First-principles data

compound; symmetry; method; average volume per atom [Å³/atom]; measured
Ba2Ag3Zn4Sn; P-4m2, no. 115; DFT-r2SCAN; 23.7; -
Rb3TeO4F; P-43m, no. 215; DFT-r2SCAN; 22.8; -
Sc4Co2PtZn; R-3m, no. 166; DFT-r2SCAN; 16.9; -
Ba4PbBr3; I4/mmm, no. 139; r2SCAN+rVV10; 39.0; -
C5H15B10IO2; P-1, no. 2; r2SCAN+rVV10; 10.0; volume 10.59 Å³/atom (173 K, diffraction)
FrTiTe2; C2/c, no. 15; r2SCAN+rVV10; 42.0; -
Ag3RuBr8; C222, no. 21; r2SCAN+rVV10; 27.2; -
MgV4S8; F-43m, no. 216; DFT-r2SCAN; 18.5; -